LiFeMo2O8 (P-1): calculated and measured properties

### Volume
| source | value | notes |
|---|---|---|
| measured | 13.14 Å³/atom | 173 K, diffraction |
| PBE+U | 14.05 Å³/atom | calculated |
| r2SCAN+U | 13.34 Å³/atom | calculated |